DFT results

Cu3Mg(OH)6Cl2 in P-3m1 / AM05 / site-resolved spin magnetic moment of Cu: 0.59 μ_B
berndtite (tin disulfide) in P-3m1 / SCAN, Reuss's bound, as under hydrostatic pressure / B<sub>0</sub>: 18 GPa [measured: bulk modulus 29 GPa (berndtite, single crystal, isothermal, linear P-V fit to 5 GPa, static compression)]
iron oxychloride in Pmmn / PBE0 / c<sub>33</sub>: 2.8 GPa / c<sub>44</sub>: 0.6 GPa / c<sub>66</sub>: 54.6 GPa
PtSe2 in P-3m1 / DFT (LDA) / enthalpy of formation: -0.42 eV atom⁻¹
marokite (CaMn<sub>2</sub>O<sub>4</sub>) / r2SCANh / enthalpy of formation: -2.50 eV atom⁻¹
Er in P63/mmc / PBE+D3 (remark: 4f moments left out) / net magnetic moment μ: 0.00 μB/atom [measured: saturation moment per atom 9.1 μB (low-temperature saturation magnetization)]
1T-titanium ditelluride in P-3m1 / revTPSS / cell length a: 3.722 angstrom / unit-cell edge length c: 6.594 angstrom [measured: a = 3.757 Å (CdI2 type)]
La<sub>4</sub>FeSb<sub>2</sub>S<sub>10</sub> in Pbcm / revPBE+D3 / cell volume per atom: 21.3 Å3/atom [measured: volume 22.43 Å³/atom (293 K, diffraction)]